Computed values

At the r2SCAN level, MgMo2O5 (space group Cmcm) shows a maximum atomic magnetic moment μ_max of 0.91 Bohr magnetons, a Js of 0.00 T and a FM stabilisation energy against the most favourable competing order of -33 meV per magnetic atom.
At the r2SCAN level, a (112̄4)-oriented surface of Rb₂Te (rubidium telluride) (space group P6₃/mmc) shows a specific surface energy of 0.22 J/m2.
According to r2SCAN, a (001)-oriented Hg₂Ge₂As₃P surface (space group C2) has a specific surface energy of 0.45 J/m2.
According to AFQMC on cohesion (with the RPA's size correction), ScAlCO (space group R3̄m) has an auxiliary-field QMC cohesive energy E_coh of 6.35 eV per atom and a correlation fraction of the cohesive energy (E_coh^corr/E_coh) of 31 %.
According to r2SCAN, NaPd3H2 (space group P4/mmm) has an E_form of -0.16 eV per atom.
According to r²SCAN+U, MgV3O8 (space group C2/m) (remark: the magnetic order is undecided) has a total magnetic moment per atom of 0.08 μB per atom.
At the PBEsol level, a (111)-oriented YNiBC surface (space group P4/nmm) (no spin) shows a specific surface energy of 1.69 J/m2.
At the r2SCAN level, SrIr₂GaSi (space group P4/nmm) shows a shear modulus of 62 GPa and a Young's modulus E of 163 GPa.
At the HSE06 level, chalcopyrite cadmium germanium phosphide (space group I4̄2d) shows a calculated minimum direct band gap of 1.68 eV, a D_calc of 4.56 g/cc and an energy relative to the most stable decomposition products of -13 meV per atom. In the lab, it shows a band gap of 1.8 eV and a density of 4.48 g/cm³ (chalcopyrite).
At the the RPA on formation and cohesion (on r²SCAN's orbitals) level, HfZr₂C₃ (space group P3̄m1) (remark: from hcp Zr) shows a random-phase-approximation (RPA) formation energy of -1.03 eV per atom.
According to r2SCAN, cubic perovskite BaNbO₃ (space group Pm3̄m) has a shear modulus of 100 GPa and a Young's modulus E of 253 GPa.
At the AFQMC on the volume (with the RPA's size correction) level, chalcopyrite zinc tin phosphide shows a B0 (AFQMC) of 76.6 GPa, an equilibrium volume V0 from auxiliary-field QMC of 22.45 Å3/atom and a relative change in cell volume on going from DFT to auxiliary-field QMC of -0.7 %. Measurements on it find a bulk modulus of 69.4 GPa (chalcopyrite, 298 K).
According to r²SCAN+rVV10, CuZn2InSe4 (space group I-42m) has an E_form of -0.68 eV per atom.
At the r2SCAN level, Ba₂CuO₂Se (space group P4/mmm) shows a V/N of 20.1 Å3/atom.
According to r2SCAN, TaVO₄ (space group I4₁md) has a V/N of 11.0 Å3/atom.
At the PBEsol+DMFT at 600 K with a fixed double counting, paramagnetic level, TiMnFe₄ (space group P3m1) (double counting: fixed, bands: pbesol, kelvin: 600) shows an energy gap from paramagnetic DMFT of 0.0 eV, a largest long-lived local moment along one axis in paramagnetic DMFT of 3.13 Bohr magnetons and a highest DMFT-calculated instantaneous local moment along the quantization axis of 3.40 Bohr magnetons.
According to r2SCAN, GaAl(PO₄)₂ (space group P3₁21) has a V/N of 12.9 Å3/atom.
According to r²SCAN+rVV10, InTeS (space group P2₁/c) has a shear modulus of 16 GPa and a Young's modulus E of 42 GPa.
According to a test of r²SCAN+U's magnetic order (no splitting calculated), Bi₂CuFeO₆ (space group R3) (remark: not an altermagnet) has a mean AM spin splitting at the HSE06 level of 0.000 eV.
According to r2SCAN, Mn₂FeAl₃ (space group P4/mmm) has a D_calc of 5.15 g/cc, an energy relative to the most stable decomposition products of 17 meV per atom, an E_coh of 3.93 eV per atom and a density of states at the Fermi level of 0.48 per eV per atom.
According to r2SCAN, CaZrAs2 (space group R-3m) has a total magnetic moment per atom of 0.00 μB per atom.
At the r2SCAN level, Y3CuSiS7 (space group P63) shows a D_calc of 4.01 g/cc, an energy relative to the most stable decomposition products of -30 meV per atom and an E_coh of 5.23 eV per atom. As measured, it has a density of 4.069 g/cm³ (hexagonal, X-ray density).
At the r2SCAN level, the (110) surface of Ti2Sn3O10 (space group P21) shows a specific surface energy of 1.21 J/m2.
According to DD-RSH-CAM with spin-orbit coupling, LaV₃O₉ (space group P2₁/m) has a calculated bandgap difference (lowest direct − fundamental, DD-RSH-CAM) of 0.00 eV.
At the r2SCAN level, Ti₆PdHg (space group Pm3̄) (remark: the magnetic order is undecided) shows a total magnetic moment per atom of 0.00 μB per atom.
At the r²SCAN+rVV10 level, a (311)-oriented In₇Te surface (space group Fm3̄m) shows a specific surface energy of 0.47 J/m2.
At the r2SCAN level, a (011̄3)-oriented Mg₃Se₂S surface (space group P3̄m1) shows a specific surface energy of 0.56 J/m2.
At the HSE06 level, orthorhombic perovskite calcium hafnate shows a V/N of 12.7 Å3/atom.
According to r2SCAN, Sr₂Ca₂As₂O (space group I4/mmm) has a bulk modulus K of 57 GPa.
According to derived from HSE06 under pressure (with r²SCAN's cells and pressures), Ca2ScNbO6 (space group P21/c) has a decrease in the HSE06 gap difference (minimum direct minus fundamental) at 1% larger cell volume of 0.000 meV.
At the r2SCAN level, NaSrYH₆ (space group P6̄) shows a V/N of 12.4 Å3/atom.
According to r²SCAN+rVV10, GeSiTe₃ (space group P3̄1m) has a bulk modulus K of 31 GPa.